First-principles data

Q: What does SevenNet-l3i5 (machine-learned potential) give for tetragonal ScSi₂TaO₈ in I4̄m2, tetragonal?
A: The bulk modulus is 230 GPa.

Task: estimate the revPBE result for double perovskite Ba₂LaIrO₆ in R3̄, rhombohedral (+2.4% (0001) biaxial strain).
Answer: density of states within about 0.2 eV of the Fermi energy 0.375 states/eV per atom, spin polarization near the Fermi level -92.68 % and highest spin moment of any atom 1.147 μ_B

Task: estimate the GGA-PBE result for WMo3N2 in Imm2 (+0.8% biaxial strain in the (100) plane).
Answer: atomic volume 12.4 Å³ per atom

Task: estimate the GGA-PBE result for monoclinic ZrW₂TiSi₄ in Pm, monoclinic (+0.75% (001) biaxial strain).
Answer: a 4.962 Å, cell length b 4.012 Å, unit cell dimension c 6.163 Å, mass per unit volume 8.381 g/cm³, average nearest-neighbor distance ⟨d_NN⟩ 2.547 Å and shortest W nearest-neighbour distance 2.587 Å

Q: What does GGA-PBE give for trigonal PtZnGa₂ in P3̄m1, trigonal?
A: The atomic volume is 18.2 Å³ per atom.

Q: What does HSE06@PBE give for a two-dimensional (2D) nanosheet of PbSnCl₄ (+4% uniaxial strain along the shortest lattice vector, other dimensions fixed) (remark: doubtful: the step to a band edge, which was taken from another method's bands, may not hold here)?
A: The ionization potential is 7.41 eV.

Task: estimate the GGA-PBE result for tetragonal CsGeIBr₂ in P4/mmm, tetragonal.
Answer: directional harmonic mean hole mass ⟨1/m_h*⟩⁻¹ 0.073 m₀

Task: estimate the Tersoff (force field) result for 24R-SiC in R3m, rhombohedral (-0.5% (0001) biaxial strain).
Answer: atomic volume 10.3 Å³ per atom
When unstrained SiC (24-layer polytype, R3m) is measured, the volume is 10.37 Å³/atom (diffraction).